Computed values

Calculations on orthorhombic AlBGa<sub>2</sub>P<sub>4</sub> (Amm2) (ε_[010] = -1.5%, uniaxial) with DFT-HSE06 yield a calculated smallest direct gap of 1.761 eV.
Calculations on NaScTe2 (R-3m) with DFT-HSE06 yield a calculated smallest direct gap of 2.174 eV.
With DFT-HSE06, we obtain for orthorhombic Al<sub>4</sub>GaN<sub>5</sub> (Imm2) a calculated smallest direct gap of 4.400 eV.
With TASK, we obtain for chalcopyrite AgAlSe<sub>2</sub> (ε_[100] = +1%, uniaxial) a calculated smallest direct gap of 2.775 eV. Measurements on unstrained AgAlSe2 (I-42d) find a band gap of 2.55 eV.
With DFT-PBEsol, we obtain for trigonal Cd<sub>3</sub>SSe<sub>2</sub> (P31m) a calculated smallest direct gap of 0.652 eV.
With DFT-HSE06, we obtain for cubic K<sub>3</sub>PS<sub>4</sub> (I-43m) a calculated smallest direct gap of 3.893 eV.
With PBE0, we obtain for trigonal SSe<sub>2</sub>Sr<sub>3</sub> (P-3m1) a calculated smallest direct gap of 4.367 eV.
Calculations on orthorhombic Cu<sub>2</sub>S<sub>2</sub>SiTe (Imm2) with DFT-PBEsol yield a calculated smallest direct gap of 0.914 eV.